{"formula": "SrCu2SiS4", "sg": "I-42m", "experimental value": "SrCu2SiS4 (P31): smallest direct gap 3.4 eV (powder, diffuse reflectance)", "xc": "mBJ", "computed smallest valence-to-conduction band gap at the same k-point [eV]": 1.897}
{"formula": "LaYAl2", "sg": "P4/mmm", "xc": "WC", "average volume per atom [Å^3/atom]": 24.7}
{"formula": "BaCu2O2", "sg": "I41/amd", "case": "applied [100]–[001] shear of +3%", "xc": "HSE06", "average nearest-neighbour interatomic distance [Å]": 1.993, "minimum distance from O to its nearest neighbors [Å]": 1.831, "maximum first-shell O–neighbour separation r_max [Å]": 1.839}
{"formula": "BaSrCa2P2O", "sg": "I4mm", "case": "[001] axis strained uniaxially by +1%", "xc": "HSE06", "computed band gap [eV]": 1.50}
{"formula": "ReMoS3Te", "sg": "P3m1", "case": "P = 1.5 GPa", "xc": "r2SCAN+D3(BJ)", "lowest zone-centre optic mode frequency (negative when imaginary) [cm-1]": 30.38}
{"formula": "GaAl3N2Bi2", "sg": "Cmm2", "xc": "MACE-MPA-0 (machine-learned potential)", "remark": "doubtful: it relaxed to a cell whose proportions differ from the given one's by over 8%", "ΔEf [eV/atom]": -0.34}
{"formula": "LaIr3Rh2", "sg": "P6/mmm", "xc": "HSE06", "near-Fermi-level density of states (DOS, window half-width ≈ 0.2 eV) [states/eV per atom]": 0.870}
{"formula": "layered hexagonal MgMoN2", "case": "[0001] axis strained uniaxially by +2%", "xc": "PBEsol", "lowest zone-centre optic mode frequency (negative when imaginary) [cm-1]": 114.9, "⟨ε∞⟩": 11.36, "isotropically averaged refractive index n(λ → ∞)": 3.370}